LaPt3 (Pm-3m) / PET-OMat-S (machine-learned potential) / arithmetic mean of the Voigt and Reuss shear moduli 43.66 GPa / Young's modulus (Voigt–Reuss–Hill average) 118.1 GPa / second-order elastic constant C<sub>11</sub> 186.3 GPa / second-order elastic constant C<sub>12</sub> 107.5 GPa / second-order elastic constant C<sub>44</sub> 46.75 GPa / ν<sub>VRH</sub> 0.353
BaMoO<sub>8</sub>V<sub>2</sub> (P-3m1, no. 164) / CHGNet 0.3.0 (machine-learned potential) / arithmetic mean of the Voigt and Reuss shear moduli 10.13 GPa / Young's modulus (Voigt–Reuss–Hill average) 28.24 GPa / second-order elastic constant C<sub>11</sub> 69.86 GPa / second-order elastic constant C<sub>12</sub> 51.04 GPa / second-order elastic constant C<sub>13</sub> 28.77 GPa / second-order elastic constant C<sub>33</sub> 54.52 GPa
AsHfSc (P4/nmm, no. 129), fixed ScHfSb cell / PET-OMAD-S (machine-learned potential) / arithmetic mean of the Voigt and Reuss shear moduli 35.50 GPa / Young's modulus (Voigt–Reuss–Hill average) 88.32 GPa / second-order elastic constant C<sub>11</sub> 88.93 GPa / second-order elastic constant C<sub>12</sub> 49.93 GPa / second-order elastic constant C<sub>13</sub> 31.47 GPa / second-order elastic constant C<sub>33</sub> 113.9 GPa
MnMo<sub>5</sub>Pt<sub>4</sub> (P4/mmm, no. 123) / MACE-MPA-0 (machine-learned potential) / arithmetic mean of the Voigt and Reuss shear moduli 111.0 GPa / Young's modulus (Voigt–Reuss–Hill average) 291.8 GPa / second-order elastic constant C<sub>11</sub> 425.8 GPa / second-order elastic constant C<sub>12</sub> 172.1 GPa / second-order elastic constant C<sub>13</sub> 186.6 GPa / second-order elastic constant C<sub>33</sub> 405.8 GPa
In<sub>3</sub>Os (P4<sub>2</sub>/mnm, no. 136) / SevenNet-0 (machine-learned potential) / arithmetic mean of the Voigt and Reuss shear moduli 16.02 GPa / Young's modulus (Voigt–Reuss–Hill average) 45.06 GPa / second-order elastic constant C<sub>11</sub> 99.75 GPa / second-order elastic constant C<sub>12</sub> 79.78 GPa / second-order elastic constant C<sub>13</sub> 70.07 GPa / second-order elastic constant C<sub>33</sub> 90.02 GPa
KLaSSe (R3m) / MACE-MPA-0 (machine-learned potential) / arithmetic mean of the Voigt and Reuss shear moduli 19.37 GPa / Young's modulus (Voigt–Reuss–Hill average) 48.26 GPa / second-order elastic constant C<sub>11</sub> 68.20 GPa / second-order elastic constant C<sub>12</sub> 19.57 GPa / second-order elastic constant C<sub>13</sub> 16.85 GPa / second-order elastic constant C<sub>33</sub> 47.17 GPa
LiCd2GaTe4 (I-42m) / DFT (PBEsol) / arithmetic mean of the Voigt and Reuss shear moduli 13.37 GPa / Young's modulus (Voigt–Reuss–Hill average) 35.51 GPa / second-order elastic constant C<sub>11</sub> 45.98 GPa / second-order elastic constant C<sub>12</sub> 27.07 GPa / second-order elastic constant C<sub>13</sub> 29.55 GPa
Al<sub>10</sub>MoW (P312, no. 149) / PET-OMat-S (machine-learned potential) / arithmetic mean of the Voigt and Reuss shear moduli 100.8 GPa / Young's modulus (Voigt–Reuss–Hill average) 244.8 GPa / second-order elastic constant C<sub>11</sub> 258.3 GPa / second-order elastic constant C<sub>12</sub> 73.85 GPa / second-order elastic constant C<sub>13</sub> 81.70 GPa / second-order elastic constant C<sub>33</sub> 296.6 GPa
face-centered cubic Pd / PET-MAD-S 1.6 (machine-learned potential) / arithmetic mean of the Voigt and Reuss shear moduli 39.28 GPa / Young's modulus (Voigt–Reuss–Hill average) 109.6 GPa / energy difference ΔE with respect to the P63/mmc phase -15.40 meV per atom / ν<sub>VRH</sub> 0.395 / longitudinal sound speed in the polycrystalline material 4.369 km/s / aggregate shear-wave velocity V<sub>S</sub> 1.819 km/s; vs measured: shear modulus = 44 GPa (ultrasonic pulse-echo overlap), Young's modulus = 121 GPa (fcc, 293 K, dynamic), Poisson's ratio = 0.393 (polycrystal, static optical interferometry), longitudinal speed of sound = 4540 m/s (fcc, 293 K), transverse speed of sound = 1900 m/s (fcc)
Mo2RhAl (P4/mmm) / MACE-MPA-0 (machine-learned potential) / arithmetic mean of the Voigt and Reuss shear moduli 92.19 GPa / Young's modulus (Voigt–Reuss–Hill average) 244.4 GPa / second-order elastic constant C<sub>11</sub> 387.3 GPa / second-order elastic constant C<sub>12</sub> 157.0 GPa / second-order elastic constant C<sub>13</sub> 176.4 GPa / second-order elastic constant C<sub>33</sub> 314.2 GPa
AlLiO<sub>6</sub>Pb<sub>2</sub> (R3, no. 146) / MACE-MPA-0 (machine-learned potential) / arithmetic mean of the Voigt and Reuss shear moduli 58.36 GPa / Young's modulus (Voigt–Reuss–Hill average) 141.5 GPa / second-order elastic constant C<sub>11</sub> 192.7 GPa / second-order elastic constant C<sub>12</sub> 69.36 GPa / second-order elastic constant C<sub>13</sub> 29.57 GPa / second-order elastic constant C<sub>33</sub> 124.5 GPa
Pd<sub>7</sub>Ta (C2/m, no. 12) / EAM (force field) / arithmetic mean of the Voigt and Reuss shear moduli 28.28 GPa / Young's modulus (Voigt–Reuss–Hill average) 80.18 GPa / ν<sub>VRH</sub> 0.418 / longitudinal sound speed in the polycrystalline material 3.979 km/s / aggregate shear-wave velocity V<sub>S</sub> 1.497 km/s / Debye temperature from elastic constants 204.0 K
Fe<sub>4</sub>InTi (F-43m, no. 216) / MACE-MPA-0 (machine-learned potential) / arithmetic mean of the Voigt and Reuss shear moduli 71.87 GPa / Young's modulus (Voigt–Reuss–Hill average) 185.1 GPa / second-order elastic constant C<sub>11</sub> 227.9 GPa / second-order elastic constant C<sub>12</sub> 103.7 GPa / second-order elastic constant C<sub>44</sub> 79.23 GPa / ν<sub>VRH</sub> 0.287
H<sub>4</sub>Si (I-43m, no. 217) / DFT-LDA / arithmetic mean of the Voigt and Reuss shear moduli 3.93 GPa / Young's modulus (Voigt–Reuss–Hill average) 10.29 GPa / second-order elastic constant C<sub>11</sub> 9.63 GPa / second-order elastic constant C<sub>12</sub> 8.63 GPa / second-order elastic constant C<sub>44</sub> 10.82 GPa
Ca<sub>2</sub>F<sub>2</sub>Se (P-3m1, no. 164), fixed Ca<sub>2</sub>SF<sub>2</sub> cell / DFT-LDA / arithmetic mean of the Voigt and Reuss shear moduli 46.55 GPa / Young's modulus (Voigt–Reuss–Hill average) 120.2 GPa / second-order elastic constant C<sub>11</sub> 140.7 GPa / second-order elastic constant C<sub>12</sub> 61.40 GPa / second-order elastic constant C<sub>13</sub> 74.28 GPa
MgV3Fe8 (R3m) / MACE-MPA-0 (machine-learned potential) / arithmetic mean of the Voigt and Reuss shear moduli 72.88 GPa / Young's modulus (Voigt–Reuss–Hill average) 188.1 GPa / second-order elastic constant C<sub>11</sub> 256.2 GPa / second-order elastic constant C<sub>12</sub> 102.4 GPa / second-order elastic constant C<sub>13</sub> 93.25 GPa / second-order elastic constant C<sub>33</sub> 256.0 GPa
Hf3Ga5 (Pmmm) / SevenNet-l3i5 (machine-learned potential) / arithmetic mean of the Voigt and Reuss shear moduli 27.45 GPa / Young's modulus (Voigt–Reuss–Hill average) 75.83 GPa / ν<sub>VRH</sub> 0.381 / longitudinal sound speed in the polycrystalline material 3.741 km/s / aggregate shear-wave velocity V<sub>S</sub> 1.639 km/s / Debye temperature from elastic constants 210.4 K
LaSiNbO6 (P-31c) / DFT (PBEsol) / arithmetic mean of the Voigt and Reuss shear moduli 61.34 GPa / Young's modulus (Voigt–Reuss–Hill average) 163.3 GPa / second-order elastic constant C<sub>11</sub> 302.0 GPa / second-order elastic constant C<sub>12</sub> 148.2 GPa / second-order elastic constant C<sub>13</sub> 102.7 GPa
AsH<sub>4</sub>O<sub>8</sub>PTl<sub>2</sub> (C2, no. 5) / MACE-MPA-0 (machine-learned potential) / arithmetic mean of the Voigt and Reuss shear moduli 8.09 GPa / Young's modulus (Voigt–Reuss–Hill average) 21.31 GPa / ν<sub>VRH</sub> 0.317 / longitudinal sound speed in the polycrystalline material 2.579 km/s / aggregate shear-wave velocity V<sub>S</sub> 1.335 km/s / Debye temperature from elastic constants 181.3 K
Co<sub>2</sub>PdPtSi<sub>2</sub> (P-4m2, no. 115) / PET-OMat-S (machine-learned potential) / arithmetic mean of the Voigt and Reuss shear moduli 59.89 GPa / Young's modulus (Voigt–Reuss–Hill average) 161.5 GPa / second-order elastic constant C<sub>11</sub> 253.4 GPa / second-order elastic constant C<sub>12</sub> 169.6 GPa / second-order elastic constant C<sub>13</sub> 109.6 GPa / second-order elastic constant C<sub>33</sub> 314.1 GPa
MgGeAs2 (P-4m2) / PET-OMat-S (machine-learned potential) / arithmetic mean of the Voigt and Reuss shear moduli 23.25 GPa / Young's modulus (Voigt–Reuss–Hill average) 60.35 GPa / second-order elastic constant C<sub>11</sub> 81.98 GPa / second-order elastic constant C<sub>12</sub> 23.93 GPa / second-order elastic constant C<sub>13</sub> 38.98 GPa / second-order elastic constant C<sub>33</sub> 81.45 GPa
SSb<sub>2</sub>Se<sub>2</sub> (R3m, no. 160) / vdW-DF-cx / arithmetic mean of the Voigt and Reuss shear moduli 27.39 GPa / Young's modulus (Voigt–Reuss–Hill average) 67.97 GPa / second-order elastic constant C<sub>11</sub> 96.72 GPa / second-order elastic constant C<sub>12</sub> 27.69 GPa / second-order elastic constant C<sub>13</sub> 28.36 GPa
Ag<sub>3</sub>BiGa<sub>2</sub>Se<sub>6</sub> (C2/m, no. 12) / PET-OMAD-S (machine-learned potential) / arithmetic mean of the Voigt and Reuss shear moduli 24.36 GPa / Young's modulus (Voigt–Reuss–Hill average) 65.27 GPa / ν<sub>VRH</sub> 0.340 / longitudinal sound speed in the polycrystalline material 3.645 km/s / aggregate shear-wave velocity V<sub>S</sub> 1.796 km/s / Debye temperature from elastic constants 217.6 K
As<sub>2</sub>In<sub>7</sub>P<sub>5</sub> (I-4m2, no. 119) / GFN1-xTB (tight binding) / arithmetic mean of the Voigt and Reuss shear moduli 21.30 GPa / Young's modulus (Voigt–Reuss–Hill average) 57.43 GPa / second-order elastic constant C<sub>11</sub> 97.28 GPa / second-order elastic constant C<sub>12</sub> 39.09 GPa / second-order elastic constant C<sub>13</sub> 53.13 GPa / second-order elastic constant C<sub>33</sub> 82.88 GPa
FeP<sub>2</sub>Pt (P2<sub>1</sub>/m, no. 11) / PET-OMat-S (machine-learned potential) / arithmetic mean of the Voigt and Reuss shear moduli 49.90 GPa / Young's modulus (Voigt–Reuss–Hill average) 137.1 GPa / ν<sub>VRH</sub> 0.373 / longitudinal sound speed in the polycrystalline material 5.038 km/s / aggregate shear-wave velocity V<sub>S</sub> 2.265 km/s / Debye temperature from elastic constants 320.6 K
Ag<sub>3</sub>Pt<sub>5</sub> (R-3m, no. 166) / MACE-MPA-0 (machine-learned potential) / arithmetic mean of the Voigt and Reuss shear moduli 55.71 GPa / Young's modulus (Voigt–Reuss–Hill average) 151.6 GPa / second-order elastic constant C<sub>11</sub> 300.1 GPa / second-order elastic constant C<sub>12</sub> 151.6 GPa / second-order elastic constant C<sub>13</sub> 121.8 GPa / second-order elastic constant C<sub>33</sub> 256.6 GPa
NbS<sub>8</sub>Ti<sub>7</sub> (P-6m2, no. 187) / PET-MAD-S 1.6 (machine-learned potential) / arithmetic mean of the Voigt and Reuss shear moduli 80.58 GPa / Young's modulus (Voigt–Reuss–Hill average) 198.6 GPa / second-order elastic constant C<sub>11</sub> 198.1 GPa / second-order elastic constant C<sub>12</sub> 68.46 GPa / second-order elastic constant C<sub>13</sub> 84.47 GPa / second-order elastic constant C<sub>33</sub> 251.8 GPa
C<sub>4</sub>Hf<sub>3</sub>Ta (Pm-3m, no. 221) / PET-MAD-S 1.6 (machine-learned potential) / arithmetic mean of the Voigt and Reuss shear moduli 170.2 GPa / Young's modulus (Voigt–Reuss–Hill average) 411.5 GPa / second-order elastic constant C<sub>11</sub> 539.1 GPa / second-order elastic constant C<sub>12</sub> 84.16 GPa / second-order elastic constant C<sub>44</sub> 139.9 GPa / ν<sub>VRH</sub> 0.209
NbPt<sub>5</sub>Zn<sub>2</sub> (I4/mmm, no. 139) / PET-OMAD-S (machine-learned potential) / arithmetic mean of the Voigt and Reuss shear moduli 90.66 GPa / Young's modulus (Voigt–Reuss–Hill average) 238.0 GPa / second-order elastic constant C<sub>11</sub> 317.8 GPa / second-order elastic constant C<sub>12</sub> 164.6 GPa / second-order elastic constant C<sub>13</sub> 166.4 GPa / second-order elastic constant C<sub>33</sub> 280.4 GPa
Mo<sub>2</sub>Nb<sub>2</sub>Ti<sub>3</sub> (C2/m, no. 12) / MACE-MPA-0 (machine-learned potential) / arithmetic mean of the Voigt and Reuss shear moduli 34.31 GPa / Young's modulus (Voigt–Reuss–Hill average) 95.52 GPa / ν<sub>VRH</sub> 0.392 / longitudinal sound speed in the polycrystalline material 5.143 km/s / aggregate shear-wave velocity V<sub>S</sub> 2.168 km/s / Debye temperature from elastic constants 284.2 K
Cu2CaGeS2Se2 (C2) / MACE-MPA-0 (machine-learned potential) / arithmetic mean of the Voigt and Reuss shear moduli 10.88 GPa / Young's modulus (Voigt–Reuss–Hill average) 30.28 GPa / ν<sub>VRH</sub> 0.392 / longitudinal sound speed in the polycrystalline material 3.782 km/s / aggregate shear-wave velocity V<sub>S</sub> 1.596 km/s / Debye temperature from elastic constants 190.5 K
SbSeCl (P63mc) / rev-vdW-DF2 / arithmetic mean of the Voigt and Reuss shear moduli 13.81 GPa / Young's modulus (Voigt–Reuss–Hill average) 35.00 GPa / second-order elastic constant C<sub>11</sub> 59.44 GPa / second-order elastic constant C<sub>12</sub> 22.43 GPa / second-order elastic constant C<sub>13</sub> 13.43 GPa